DFT-r2SCAN predicts that rhombohedral TlHF₂ [R3̄m] (+1% uniaxial strain along [0001]) has a length of lattice vector a of 4.259 Å, a c lattice constant of 14.83 Å, a ρ_calc of 5.203 g/cm3, an average nearest-neighbor distance of 1.553 Å, a minimum distance from Tl to its nearest neighbors of 2.798 Å and a distance from Tl to its farthest first-shell neighbor of 2.798 Å.
DFT-r2SCAN gives AuCu I a length of lattice vector a of 2.837 Å, a c lattice constant of 3.608 Å, a ρ_calc of 14.90 g/cm3, an average nearest-neighbor distance of 2.698 Å, a minimum distance from Au to its nearest neighbors of 2.698 Å and a distance from Au to its farthest first-shell neighbor of 2.837 Å. Experiment gives AuCu (P4/mmm) a = 2.8, c = 3.67 Å (diffraction). Experiment gives AuCu (tetra-auricupride, P4/mmm) a density of 15.03 g/cm³.
DFT-r2SCAN gives tetragonal Cu₂HgSiSe₄ [I4̄2m] a length of lattice vector a of 5.754 Å, a c lattice constant of 10.88 Å, a ρ_calc of 6.192 g/cm3, an average nearest-neighbor distance of 2.381 Å and an avg. distance from Cu to its 4 NNs of 2.413 Å. Measurements on Cu2HgSiSe4 (wurtz-stannite, Pmn21) find a density of 6.248 g/cm³ (300 K, X-ray).
DFT-r2SCAN predicts that LiInSSe [I212121] (-1.5% uniaxial strain along [100]) has a length of lattice vector a of 5.698 Å, a cell length b of 5.932 Å, a c lattice constant of 11.54 Å, a ρ_calc of 3.963 g/cm3, an average nearest-neighbor distance of 2.480 Å and a minimum distance from Se to its nearest neighbors of 2.547 Å.
DFT-r2SCAN predicts that SrMg2PtPb [I4mm] (remark: doubtful: two programs disagree under PBEsol) has a length of lattice vector a of 4.553 Å and a c lattice constant of 12.19 Å.
DFT-r2SCAN predicts that cubic Ca₆ZrSe₈ [Fm3̄m] (at 1 GPa) has a length of lattice vector a of 11.70 Å, a ρ_calc of 3.999 g/cm3, an average nearest-neighbor distance of 2.833 Å, a minimum distance from Zr to its nearest neighbors of 2.730 Å, a distance from Zr to its farthest first-shell neighbor of 2.730 Å and a volume change of -2.059 %.
r²SCAN+D3(BJ) gives trigonal ordered In₀.₅Ga₀.₅S₀.₅Se₀.₅ [P3m1] (+0.75% biaxial strain in the (0001) plane) a length of lattice vector a of 3.828 Å, a c lattice constant of 8.057 Å, a ρ_calc of 4.801 g/cm3, an average nearest-neighbor distance of 2.505 Å, a minimum distance from Se to its nearest neighbors of 2.600 Å and a distance from Se to its farthest first-shell neighbor of 2.600 Å.
DFT-r2SCAN predicts that trigonal ordered Cd₀.₂₅Hg₀.₃₇₅Zn₀.₃₇₅S [P3m1] has a length of lattice vector a of 4.016 Å, a c lattice constant of 26.73 Å, a ρ_calc of 5.691 g/cm3 and an average nearest-neighbor distance of 2.429 Å.
DFT-PBEsol gives Mg2Ag3Sn [C2/m] (remark: doubtful: the cells may differ in a second way, such as a distortion that only some of them made, so their differences needn't come from the stated change) a length of lattice vector a of 7.939 Å, a cell length b of 4.804 Å, a c lattice constant of 5.861 Å and an average nearest-neighbor distance of 2.849 Å.
DFT-r2SCAN predicts that orthorhombic RhAl₂ [Cmcm] has a length of lattice vector a of 3.605 Å, a cell length b of 11.95 Å, a c lattice constant of 3.896 Å, a ρ_calc of 6.209 g/cm3 and an average nearest-neighbor distance of 2.591 Å.
DFT-r2SCAN gives orthorhombic Si₄C₃Ge [Pmm2] a length of lattice vector a of 3.123 Å, a cell length b of 6.749 Å, a c lattice constant of 4.673 Å, a ρ_calc of 3.726 g/cm3, an average nearest-neighbor distance of 1.959 Å and a minimum distance from Ge to its nearest neighbors of 2.299 Å.
DFT-HSE06 predicts that tetragonal Cs₂TlVSe₄ [I4̄2m] (-0.75% uniaxial strain along [110]) has a length of lattice vector a of 8.662 Å, a c lattice constant of 7.828 Å, a ρ_calc of 4.733 g/cm3, an average nearest-neighbor distance of 2.705 Å, a minimum distance from Se to its nearest neighbors of 2.271 Å and a distance from Se to its farthest first-shell neighbor of 2.274 Å.
DFT-r2SCAN predicts that trigonal Ta₂TiSi₂C₅ [P3m1] has a length of lattice vector a of 3.238 Å, a c lattice constant of 13.62 Å, a ρ_calc of 7.059 g/cm3, an average nearest-neighbor distance of 1.977 Å, a minimum distance from Ti to its nearest neighbors of 1.992 Å and a distance from Ti to its farthest first-shell neighbor of 2.105 Å.
DFT-r2SCAN predicts that tetragonal La₅Cu [P4/mmm] has a length of lattice vector a of 3.719 Å, a c lattice constant of 14.23 Å, a ρ_calc of 6.392 g/cm3, an average nearest-neighbor distance of 3.415 Å and an avg. distance from Cu to its 8 NNs of 3.128 Å.
DFT-PBEsol gives orthorhombic PdSe₂ [Pbca] (+2% uniaxial strain along [100]) a length of lattice vector a of 6.108 Å, a cell length b of 6.272 Å, a c lattice constant of 6.095 Å, a ρ_calc of 7.519 g/cm3, an average nearest-neighbor distance of 2.484 Å and a minimum distance from Pd to its nearest neighbors of 2.555 Å. In the lab, PdSe2 (Pbca) shows a = 5.741, b = 5.866, c = 7.691 Å (powder, on the paper's own axes). In the lab, unstrained PdSe2 (distorted pyrite-type orthorhombic, Pbca) shows a density of 6.77 g/cm³.
DFT-PBEsol gives trigonal RbSnInCl₆ [P312] a length of lattice vector a of 7.037 Å, a c lattice constant of 6.988 Å, a ρ_calc of 2.946 g/cm3, an average nearest-neighbor distance of 2.648 Å and an avg. distance from Cl to its 2 NNs of 2.679 Å.